| crystal | symmetry | case | experiment | method | remark | result |
|---|---|---|---|---|---|---|
| Sn2GeC | Pm | - | - | PBE | - | mean atomic volume 21.6 A^3/atom |
| NaZnHBr2 | Pmmm | P = 10 GPa | - | PBE | - | directionally averaged hole effective mass (harmonic mean) 0.725 m0 |
| GdC2 | I4/mmm | - | - | MACE-MPA-0 (machine-learned potential) | not the ground state; without LO-TO splitting | highest optical phonon frequency at Γ 1645 cm-1 |
| C16 Zr2Ni | - | - | - | PBEsol | - | density of states within about 0.2 eV of the Fermi energy 1.096 states/eV per atom |
| Zr2SSe3 | P-3m1 | P-3m1-ordered, unlike-pair fraction 25% | - | r2SCAN | - | calculated energy band gap 0.46 eV |
| CuZr | R-3m | - | - | PBE | doubtful: it includes the strain energy of another functional's geometry | E_f 0.16 eV atom⁻¹ |
| Ta5Al2C3 | R-3m | - | - | PBE | - | unit-cell edge length a 3.100 Å; unit-cell edge length c 49.87 Å; ρ 11.94 g/cm^3; ⟨dNN⟩ 2.327 Å; shortest C–X distance (X in the first shell) 2.183 Å; longest C bond length in the first coordination shell 2.223 Å |
| fct FePt | - | biaxially strained by +0.8% in the (001) plane | unstrained FePt (P4/mmm): net moment 1.7 μB/atom | r2SCAN | - | magnetic moment per atom 1.78 Bohr magnetons per atom |
| PtZrS4 | - | nanosheet | - | LDA | - | electron affinity (EA) 5.12 eV |
| Pb2ZrTiO4S2 | I4mm | - | - | LDA | - | static dielectric constant ε0 34.9 |
| SiGe | P6_3/mmc | uniaxial [11-20] strain of -1.2% | - | Tersoff (force field) | - | lowest q = 0 optical phonon frequency ν_opt (minus sign if imaginary) 76.76 cm-1 |
| SrLiSn | P6_3/mmc | biaxially strained by +1% in the (0001) plane | - | LDA | - | mean atomic volume 26.5 A^3/atom |